La2 Mg1 Mo1 O6 (R-3, rhombohedral); GGA-PBE; magnetic moment 0.20 μB per atom
Ge1 N2 Zn1 (P21/c, monoclinic), +1% strain applied along the [100] axis; PET-MAD-S 1.6 (machine-learned potential); volume 12.0 Å³ per atom; vs experiment: unstrained Ge1 N2 Zn1 (Pna21): volume = 11.40 Å³/atom (diffraction)
Ga4 Na1 (I4/mmm, tetragonal), +1% uniaxial deformation along [001], cell otherwise fixed; AM05; density of states within about 0.2 eV of the Fermi level 0.203 states/eV per atom; energy relative to the unstrained cell 0.930 meV/atom; uniaxial stress, positive in tension 1.196 GPa
C2 Hf1 Si1 (P63mc, hexagonal); PET-MAD-S 1.6 (machine-learned potential); shear modulus (Hill average) 70.91 GPa; Young's modulus (Hill average) 185.5 GPa; elastic constant C11 280.3 GPa; elastic constant C12 95.55 GPa; elastic constant C13 89.85 GPa; elastic constant C33 343.9 GPa